First-principles data

1. orthorhombic chromium sulfide bromide (CrSBr) [Pmmn, #59], two-dimensional (2D) nanosheet, layer count 1: LDA calculated Eg 0.28 eV; vs expt.: CrSBr (Pmmn): optical gap = 1.33 eV (film, 1 layer, 4 K, micro-photoluminescence)
2. tetragonal CaO6RuSrZr [I-4, #82]: HSE calculated Eg 0.00 eV
3. diamond cubic Si [Fd-3m], (110) surface, 5.8 Å film, hydrogen-capped: HSE calculated Eg 2.17 eV; vs expt.: bulk Si (diamond structure, Fd-3m): band gap = 1.12 eV
4. orthorhombic ordered Si1.5Ge0.5C [Imm2, #44], (100) slab, 6.4 Å thick film: GGA-PBE calculated Eg 0.35 eV